Calculated properties

With DFT-LDA, we obtain for SrMgO4 in C2 (remark: doubtful: it includes the strain energy of another functional's geometry) an E_form of -2.00 eV atom⁻¹.
Calculations on Zr2Ti5C3N4 in R3m (+1.2% biaxial strain in the (0001) plane) with r2SCAN meta-GGA yield a volume of 10.8 Å^3/atom.
Calculations on Ru2CoNiAl4 in P4mm with r2SCAN meta-GGA yield a mass per unit volume of 7.125 g/cm^3, a mean NN distance of 2.512 Å, a cell parameter a of 2.942 Å and a mean Ru-site bond distance (CN = 14) of 2.722 Å.
With DFT-LDA, we obtain for ZrNbC2 in P-6m2 (at 5 GPa) an electronic DOS in a window of about ±0.2 eV centered on the Fermi energy of 0.476 states/eV per atom and an average vF of 4.695 10⁵ m/s.
With vdW-DF-C09, we obtain for TaCrIrNi in Pmmm an electronic DOS in a window of about ±0.2 eV centered on the Fermi energy of 0.817 states/eV per atom, an average vF of 3.779 10⁵ m/s, a spin polarization near the Fermi level of 3.20 % and a maximum local spin moment of 0.113 μB.
With GGA-PBEsol, we obtain for Na2MnF6 in P-31m (spins alternating (0001) planes) a magnetic moment per atom of 0.00 μB/atom.
Calculations on C14H14N4O6 in P-1 with r2SCAN+D3(BJ) yield a calculated bandgap energy of 2.23 eV.
With r2SCAN meta-GGA, we obtain for Mg4Zn3O7 in R-3m (R-3m order with 29% unlike pairs) a mass per unit volume of 5.077 g/cm^3, a mean NN distance of 2.106 Å, a cell parameter a of 2.993 Å and a unit cell dimension c of 51.26 Å.
With HSE06 hybrid DFT, we obtain for Ag4Mg5Tl in P4/mmm (+4.5% biaxial strain in the (001) plane) an electronic DOS in a window of about ±0.2 eV centered on the Fermi energy of 0.287 states/eV per atom.
With GGA-PBEsol, we obtain for CdCr2VO6 in R3 (+2% uniaxial strain along [11-20]) a volume of 10.3 Å^3/atom.
With r2SCAN meta-GGA, we obtain for dicalcium plumbide in Pnma (remark: doubtful: two programs disagree under PBEsol) a volume of 32.7 Å^3/atom.
With GFN1-xTB (tight binding), we obtain for boron nitride in F-43m a calculated min. direct gap of 9.876 eV. Measurements on BN (hexagonal (layered), P63/mmc) find a smallest direct gap of 6.42 eV (film, 300 K, photocurrent excitation spectroscopy).
Calculations on CdBe2ZnS4 in P3m1 with HSE06 hybrid DFT yield a calculated min. direct gap of 2.994 eV and a reciprocal of the direction-averaged inverse hole effective mass of 0.705 m_e.
Calculations on Au3AgIn3Sb2 in I-4m2 (-3% biaxial strain in the (110) plane, other dimensions held) with PET-OMAD-S (machine-learned potential) yield an energy relative to the unstrained structure of 22.78 meV per atom and a direction-averaged in-plane stress σip (positive for tension) of -5.675 GPa.
Calculations on Mg4Sn3GeAs8 in P1 (-1% uniaxial strain along [001]) with LC-ωPBE yield a calculated bandgap energy of 5.89 eV.
Calculations on C4H5BrClN3 in P-1 (+3% biaxial strain in the (001) plane) with HSE06+D3 yield a volume of 12.6 Å^3/atom. Experiment gives unstrained C4H5BrClN3 (P-1) a volume of 11.97 Å³/atom (158 K, diffraction).
Calculations on ScGeNO2 in I212121 (on the lattice of ScHfNO2) with TM yield an electron effective mass of 0.39 m_e.
Calculations on C10H15N3O8 in P1 (at 2 GPa) with rVV10 (remark: doubtful) yield a reciprocal of the direction-averaged inverse hole effective mass of 5.070 m_e.
With rigid-ion Morse (force field), we obtain for germanium(IV) oxide in I41/amd a total energy with respect to the C2/m structure of -84.59 meV per atom.
With v2-sregTM, we obtain for Mn5Ru in Amm2 an electronic DOS in a window of about ±0.2 eV centered on the Fermi energy of 1.251 states/eV per atom.
Calculations on MgCN2 in R-3m (-1.5% biaxial strain in the (11-20) plane) with mBJ yield a reciprocal of the direction-averaged inverse hole effective mass of 1.332 m_e.
Calculations on Hf5TiRh8In2 in P2/m (+1.2% biaxial strain in the (100) plane) with HISS yield a calculated bandgap energy of 0.00 eV.
With vdW-DF-cx, we obtain for VRuCu2 in P4/mmm an electronic DOS in a window of about ±0.2 eV centered on the Fermi energy of 0.753 states/eV per atom, an average vF of 3.000 10⁵ m/s, a spin polarization near the Fermi level of -2.85 % and a maximum local spin moment of 0.149 μB.
With PET-OMat-S+D3(BJ) (machine-learned potential), we obtain for Ga4TaNb3O16 in C2 (-3.6% uniaxial strain along [001]) an energy relative to the unstrained structure of 11.58 meV per atom and a σ (uniaxial, tension positive) of -9.439 GPa.
Calculations on BiInSb2Te6 in C2 (C2 order with 54% unlike pairs) with TM (remark: doubtful: it includes the strain energy of another functional's geometry) yield a ΔE relative to the Imm2 ordered structure (67% unlike pairs) of -1.788 meV per atom.
With GGA-PBEsol, we obtain for HfTi2S6 in C2/m an E_form of -1.23 eV atom⁻¹.
Calculations on CsCaSbCl6 in P312 (+1% biaxial strain in the (0001) plane) with MGGAC yield a strong-absorption edge at α = 10 × 10⁴ cm⁻¹ of 4.183 eV, a reflectance at 589 nm of 7.676 %, a real refractive index (589 nm) of 1.766, a 589 nm extinction coefficient of 0.000, a real refractive index (193 nm) of 1.990 and a 193 nm extinction coefficient of 0.603.
Calculations on WTiS2Se2 in P-6m2 (+2.4% biaxial strain in the (0001) plane) with DFT-LDA yield an energy relative to the unstrained structure of 14.03 meV per atom and a direction-averaged in-plane stress σip (positive for tension) of 5.089 GPa.
Calculations on Nb6MoPd in I4/mmm with MACE-MPA-0 (machine-learned potential) yield an E_form of -0.09 eV atom⁻¹.
With HSE06 hybrid DFT, we obtain for TiInF6 in R-3m a magnetic moment per atom of 0.12 μB/atom.
Calculations on hexagonal La2O3 in P-3m1 (+2% biaxial strain in the (11-20) plane) with GGA-PBEsol yield a lowest zone-center optical phonon frequency (negative if imaginary) of 99.14 1/cm, an ε∞ (isotropic average) of 4.837 and a zero-frequency electronic refractive index (directional average) of 2.199. Measurements on unstrained La2O3 (P-3m1) find an electronic permittivity of 4 (refractive index squared) and a refractive index of 1.89 (at 2000 nm).
Calculations on VCo3 in Pm-3m (+2% biaxial strain in the (111) plane) with PET-MAD-S 1.6 (machine-learned potential) yield a volume of 10.8 Å^3/atom. In the lab, unstrained VCo3 (P6/mmm) shows a volume of 11.21 Å³/atom (diffraction).